crystal; symmetry; system; method; V/N [Å^3/atom]; measured
Mg2CdZn2Te5; Imm2; -; MACE-MPA-0 (machine-learned potential); 33.0; -
orthorhombic Al2 Ca1 Hf1 O6; Imm2; at 3 GPa; DFT (PBEsol); 9.8; -
monoclinic Nb2 Se8 Ti1 V1; C2/m; +0.75% biaxial strain in the (001) plane; DFT (PBEsol); 20.6; -
orthorhombic O2 Si1; P2_12_12_1; -1.5% biaxial strain in the (100) plane; DFT (PBE); 14.8; unstrained O2 Si1 (P212121): volume = 15.57 Å³/atom (diffraction)
trigonal ordered Hg0.5Zn0.5Se; P3m1; -1% biaxial strain in the (0001) plane; PET-MAD-S 1.6 (machine-learned potential); 25.7; -
Pd4GeSi; P-6; -2.25% biaxial strain in the (0001) plane; DFT (PBE); 14.8; -
trigonal ordered Ga0.5Al0.5P; P3m1; at 20 GPa; PET-OMAD-S+D3(BJ) (machine-learned potential); 16.8; -
trigonal C6 Nb5 Si1; P31m; -; MACE-MPA-0 (machine-learned potential); 12.8; -
CdZnP4; F222; -; vdW-DF-cx; 20.4; -
trigonal Cd1 Se1 Te5 Zn5; P3m1; -; Stillinger-Weber (force field); 28.2; -
trigonal Ag6 Au1 Co5; P3m1; -; DFT (PBE); 15.1; -
tetragonal Al3 Co1; P4/mmm; +2.4% biaxial strain in the (001) plane; PET-OMat-S (machine-learned potential); 14.5; -